First-principles data

Formula & Symmetry & Case & Method & Remark & Result & experiment \\
\hline
Co$_2$AlTi & P4/mmm & - & DFT-PBEsol & - & mean atomic volume 11.9 Å^3/atom & - \\
NiCo$_8$Ru$_2$ & C2/m & - & DFT-r2SCAN & - & E$_{form}$ 0.08 eV per atom & - \\
Cd4SnTe5 & Imm2 & - & DFT-HSE06 & - & calculated lowest direct bandgap 1.833 eV & - \\
gallium selenide & I4/mmm & - & DFT (LDA) & - & E$_{form}$ -0.42 eV per atom & GaSe (phase not stated): formation enthalpy -146.4 kJ/mol, or -0.7587 eV/atom (298 K) \\
Ba2AcLaO4I2 & Cm & - & MS0 & doubtful: it includes the strain energy of another functional's geometry & E$_{form}$ -3.04 eV per atom & - \\
MoNb$_2$O$_8$ & Cmm2 & 7.5 GPa & GLLB-SC & - & hole effective mass (harmonic mean over directions) 2.486 m₀ & - \\
Au$_4$Pd$_5$ & C2/m & - & DFT-r2SCAN & - & mean atomic volume 16.1 Å^3/atom & - \\
Sn$_3$ZnO$_4$ & I4mm & - & DFT-r2SCAN & - & hole effective mass (harmonic mean over directions) 1.010 m₀ & - \\
AlGa$_4$In$_3$P$_8$ & Pm & - & DFT (LDA) & - & calculated bandgap energy 0.67 eV & - \\
Mo2NiAs & P21/m & - & MACE-MPA-0 (machine-learned potential) & - & E$_{form}$ -0.06 eV per atom & - \\
InRhTa$_4$ & I422 & - & HSE12s & - & calculated bandgap energy 0.00 eV & - \\
Ni$_6$HfGe$_6$ & P6/mmm & under biaxial strain of +0.75% in the (0001) plane & GAM & - & mean atomic volume 13.3 Å^3/atom & - \\
Al$_3$Ni$_2$Ru$_4$Ti$_3$ & P-3m1 & P-3m1 chemical order, 33% hetero-pairs & DFT-r2SCAN & - & E$_{form}$ -0.82 eV per atom & - \\
BaCdO2 & P3121 & - & PBEsol+D3 & doubtful: it includes the strain energy of another functional's geometry & E$_{form}$ -1.83 eV per atom & - \\
ZnNiAs & Pmn2$_1$ & - & PET-OMat-S (machine-learned potential) & - & Voigt–Reuss–Hill shear modulus 42.51 GPa; isotropic Young's modulus in the Voigt–Reuss–Hill (VRH) scheme 111.4 GPa; relative energy E$_{rel}$ (reference: F-43m structure) 66.14 meV/atom; Poisson's ratio ν$_H$ in the Hill approximation 0.310; longitudinal wave velocity of the polycrystalline aggregate 4.585 km s⁻¹; aggregate shear-wave velocity V$_S$ 2.404 km s⁻¹ & - \\
C$_{13}$H$_6$Se$_{12}$ & P-1 & - & TM & - & hole effective mass (harmonic mean over directions) 0.910 m₀ & - \\
C$_{10}$H$_{18}$ & P2$_1$/c & 0.5 GPa & rVV10 & - & mean atomic volume 7.0 Å^3/atom & C10H18 (P21/c) at ambient pressure: volume 8.67 Å³/atom (150 K, diffraction) \\
AlTaTi & P6$_3$/mmc & - & EAM (force field) & - & softest optical mode frequency at q = 0 (negative if unstable) -56.12 cm^-1 & - \\
UO2Br & Cmcm & +2.4% uniaxial strain along [100] & B3PW91 & doubtful & calculated bandgap energy 2.55 eV & - \\
Sn$_2$AlAu$_4$Ag & Pmm2 & - & DFT-PBEsol & - & near-Fermi-level density of states (DOS, window half-width ≈ 0.2 eV) 0.309 states/eV per atom & - \\
Ce2CuRuSi2 & P-4m2 & -1.5% biaxial strain in the (001) plane & SevenNet-l3i5 (machine-learned potential) & - & elastic strain energy 3.866 meV/atom; average in-plane stress (tensile positive) -2.151 GPa & - \\
WAl$_2$O$_6$ & P-31m & - & WC & - & mean atomic volume 9.4 Å^3/atom & - \\
Ti2Ir2Co2CdGa & P-4m2 & - & DFT-PBEsol & - & softest optical mode frequency at q = 0 (negative if unstable) 97.13 cm^-1 & - \\
C$_{26}$H$_{34}$N$_4$ & P-1 & 1 GPa & r2SCAN+D3(BJ) & doubtful: the cell isn't fully relaxed & mean atomic volume 7.4 Å^3/atom & C26H34N4 (P-1) at ambient pressure: volume 8.30 Å³/atom (173 K, diffraction) \\
Pb$_3$Cd$_2$S$_3$Se$_2$ & R-3m & - & AM05 & - & calculated bandgap energy 0.81 eV & - \\
PtSnNbS$_6$ & P3m1 & - & MS-PBEl & - & near-Fermi-level density of states (DOS, window half-width ≈ 0.2 eV) 0.255 states/eV per atom & - \\
SnLa$_4$AsTe$_2$ & P2/m & - & MACE-MPA-0 (machine-learned potential) & - & mean atomic volume 33.6 Å^3/atom & - \\
In$_5$BiS$_2$Te$_7$ & Cm & - & DFT (LDA) & - & near-Fermi-level density of states (DOS, window half-width ≈ 0.4 eV) 0.229 states/eV per atom & - \\
Sr2ZrPt3Sb4 & P-4m2 & +2.4% biaxial strain in the (001) plane & TM & doubtful & elastic strain energy 7.827 meV/atom & - \\
FeCrSr$_4$O$_6$ & C2/m & ε_[001] = -1.6%, uniaxial & DFT-PBEsol & - & calculated bandgap energy 0.00 eV & - \\
V$_2$Ta & Cmmm & ε_[100] = -0.8%, uniaxial & SOGGA & - & near-Fermi-level density of states (DOS, window half-width ≈ 0.2 eV) 1.579 states/eV per atom & - \\
InScS$_3$ & Cmc2$_1$ & - & r2SCAN+D3(BJ) & - & E$_{form}$ -1.51 eV per atom & - \\